DFT results

According to r2SCAN with independent particles and HSE06's gap, at long wavelengths, Ba2Si5N8 (space group Pmn21) (gap: HSE06, wavelength: 589, thickness: 500) has a long-wave refractive index by independent particles of 2.09 and a long-wave birefringence by independent particles of 0.015.
At the DFT-r2SCAN level, Pt4Pd (space group No. 71) shows a density of 19.35 g/cm³, an energy above competing phases of 6 meV/atom, a cohesive energy of 5.36 eV/atom and a states at Fermi level of 1.57 per eV per atom.
At the r2SCAN+rVV10 level, TiNiSi-type SnPtLa shows a volume of 24 Å³ per atom. Measurements on SnPtLa (Pnma) find a volume of 23.63 Å³/atom (diffraction).
At the DFT-r2SCAN level, Hf3O3N2 (space group No. 63) shows a magnetic moment of 0.0 μB per atom.